DFT results

formula  symmetry  case  theory  remark  result  measured
DySBr  Pmmn  -  r²SCAN+rVV10  4f moments left out  magnetic moment 0.00 μB per atom  -
NaAl(AsO4)F  C2/c  -  r²SCAN  -  V/N 11.1 Å³/atom  volume 10.93 Å³/atom (diffraction)
KOs2O6H  Cc  -  r²SCAN+rVV10  -  formation enthalpy -1.28 eV atom⁻¹  -
CoRh  P4/nmm  -  GGA-PBEsol  -  V/N 12.1 Å³/atom  -
V4Ba3Na4O15  R-3m  -  r²SCAN+U  -  formation enthalpy -2.62 eV atom⁻¹  -
AuErGe  P6_3mc  -  GGA-PBE  4f levels left out  theoretical energy band gap 0.00 eV  -
Tl3BeF5  Fm-3m  -  HSE  -  theoretical energy band gap 4.50 eV  -
Cr3MoSi8  P4/mmm  -  r²SCAN  -  rigidity modulus 188.2 GPa; tensile modulus 436 GPa  -
AlAgRbF6  Imma  -  r²SCAN  -  magnetic moment 0.00 μB per atom  -
FeSbF6  R-3  -  r²SCAN+U  -  largest local moment 4.08 μ_B; volume magnetization μ0M 0.00 T; energy of the lowest non-ferromagnetic order relative to the ferromagnetic state -14.8 meV per magnetic atom  -
RhTiP  Pnma  NM calculation  r²SCAN  -  formation enthalpy -1.25 eV atom⁻¹  -
Mo2TlF7  Fm-3m  transition: Néel  r²SCAN+U fit to orders  -  θCW (fit to energies of magnetic configurations) -347 K; magnon band width W_mag (fit to spin configurations) 59 meV; magnon velocity vm by energy-mapping analysis 21.0 km/s  -
TlCuC2N2  P4/mmm  -  HSE  -  theoretical energy band gap 3.33 eV  -
Pa2GeAs2  P4/nmm  -  r²SCAN  -  formation enthalpy -0.97 eV atom⁻¹  -
HgPbF6  R-3  -  HSE06, on r²SCAN's cells  -  linear pressure coefficient of Eg from HSE06 40 meV per GPa; HSE06 band gap volume deformation potential -0.77 eV  -
ScCuSiSe4  I-4  -  HSE  -  theoretical energy band gap 2.26 eV  -